Measurements on unstrained AlN (P63mc) find a thermal conductivity of 285 W/(m K) (295 K) and a thermal conductivity of 180 W/(m K) (substrate ceramic). Measurements on unstrained AlN (hexagonal, P63mc) find a thermal conductivity of 285 W/(m K). We ran DFT-PBEsol on aluminum nitride (-1.5% isotropic strain within the (0001) plane) and found that its wavenumber of the lowest-lying optical phonon at the Brillouin zone centre (negative if imaginary) is 228.9 cm⁻¹, its directionally averaged lattice thermal conductivity κ_L at 300 K is 342.5 W/m·K, its lattice contribution to the thermal conductivity normal to the c axis at 300 K is 355.6 W/m·K, its c-axis component of the lattice thermal conductivity tensor at 300 K is 316.4 W/m·K and its directionally averaged lattice thermal conductivity at 300 K without isotope scattering is 343.0 W/m·K. When sodium chloride (+0.75% isotropic strain within the (001) plane) is calculated with optB88-vdW, the energy difference ΔE with respect to the unstrained lattice is 0.127 meV/atom and the direction-averaged in-plane stress σ_ip (positive for tension) is 0.496 GPa. When cubic TiRu (space group Pm3̄m) (in the HfRu lattice) is calculated with DFT-r2SCAN, the electrical resistivity at 300 K is 10.7 μΩ-cm. We ran DFT-PBEsol on AuAg2Sb (space group P-3m1) and found that its calculated VBM–CBM gap is 0.00 eV.